Computed values

According to PET-MAD-S 1.6 (machine-learned potential), anatase (titania) (+2.4% uniaxial strain along [001], other dimensions held) (remark: without LO-TO splitting) has a highest-frequency Γ mode without LO–TO splitting of 598 cm⁻¹. Experimentally, unstrained TiO2 (anatase, I41/amd) has a highest zone-centre phonon of 639 cm⁻¹ (powder, Raman). According to HSE06, SrBi2TiO6 in R32 has a calculated lowest direct bandgap of 1.636 eV. At the rev-vdW-DF2 level, monoclinic PbCdBr4 in P2/m shows a direction-averaged hole mass m_h (harmonic mean) of 1.179 m0, a G_VRH of 8.15 GPa, an E_VRH of 21.13 GPa and a Poisson's ratio (Hill) of 0.296. According to GGA-PBE, IrNi3Si2 in P-3m1 has a volume of 11.7 Å3/atom. According to rev-vdW-DF2, tetragonal CdSn3S4 in P4mm has an a of 7.045 Å, a c-axis lattice parameter of 3.993 Å, a crystallographic density D_x of 5.000 g/cm³, an average nearest-neighbor distance of 2.656 Å, a minimum first-shell distance around Cd of 2.582 Å and a first-shell Cd bond distance (max.) of 2.582 Å. At the PBE0 level, 4H-germanium in P63/mmc (-1.5% biaxial strain in the (0001) plane) shows a calculated lowest direct bandgap of 1.153 eV. At the GGA-PBEsol level, orthorhombic TaNbCN in Pmm2 (+2.4% biaxial strain in the (010) plane, other dimensions held) shows a lowest optical phonon frequency at Γ (imaginary shown as negative) of 153.3 cm⁻¹. At the PET-OMAD-S (machine-learned potential) level, tetragonal CuGaBTe4 in I-4 shows a G_VRH of 18.13 GPa, an E_VRH of 47.69 GPa, an elastic stiffness coefficient c11 of 70.06 GPa, an elastic stiffness coefficient c12 of 45.39 GPa, an elastic stiffness coefficient c13 of 31.51 GPa and an elastic stiffness coefficient c33 of 47.07 GPa.